Simulation summary

DFT (r2SCAN) run on thortveitite-type YPS, temperature: 300 finished: κL,c(300 K) from DFT (r2SCAN) + phonon BTE = 8.37 W/(m K); vs experiment: thermal conductivity = 6.3 W/(m K) (polycrystal, 295 K, steady-state thermoreflectance)
hybrid DFT (HSE06) run on ordered CaSn0.5Si0.5O2Br (P-1) finished: calculated direct band gap = 4.82 eV, calculated band-gap energy (incl. SOC) = 4.74 eV
hybrid DFT (HSE06) run on thorium beryllium arsenide ThBeAs2 (P21/c) finished: calculated direct band gap = 0.60 eV
r2SCAN+rVV10 run on SrZn2Sb2 (Pnma) finished: B0 = 47 GPa
HSEsol run on Li2Ti3Pd2AuIn3 (I-4m2) finished: ΔHf = -0.49 eV/atom
DFT (r2SCAN) run on Y4ON3 (C2/m) finished: ΔHf = -2.31 eV/atom
DFT (r2SCAN) run on MgSi7C7 (P3m1), (01-12) surface (remark: may be polar) finished: E_surf = 2.59 J/m²
HSEsol run on TlLuAu2Br6 (P1) finished: ΔHf = -1.00 eV/atom
DFT (r2SCAN) run on dysprosium nickel boride DyNiB4 (I4/mmm) finished: density ρ = 7.34 g/cm³, E_hull (compound itself excluded from the hull) = -34 meV/atom, total DOS at the Fermi energy = 0.28 per eV per atom
DFT (PBEsol) run on Cr5C4N (Amm2) finished: density ρ = 6.71 g/cm³, E_hull (compound itself excluded from the hull) = -10 meV/atom, total DOS at the Fermi energy = 0.24 per eV per atom
DFT (LDA) run on Mg5In2Ga (I4/mcm), (321) surface finished: E_surf = 0.73 J/m²
the Boltzmann equation for a metal (r2SCAN, scaled by Ziman's formula, with PBEsol's spin-orbit correction) run on scandium hafnium zirconium nitride ScHf2ZrN4 (P4/mmm), spin-orbit: if heavy finished: phonon-limited resistivity at 77 K from the Ziman formula (r2SCAN, including any spin-orbit correction) = 1.61 uOhm cm